Simulation summary

Compound	Symmetry	Functional	Polycrystalline P-wave velocity [km/s]	v$_{t}$ (polycrystal) [km/s]	θ$_{D}$^el [K]	experimental value
B20 NiSi	P213	PET-OMat-S (machine-learned potential)	6.072	2.509	375.2	NiSi (Pnma): Debye temperature = 497 K (single crystal, calorimetric, T^3 term of the low-temperature specific heat)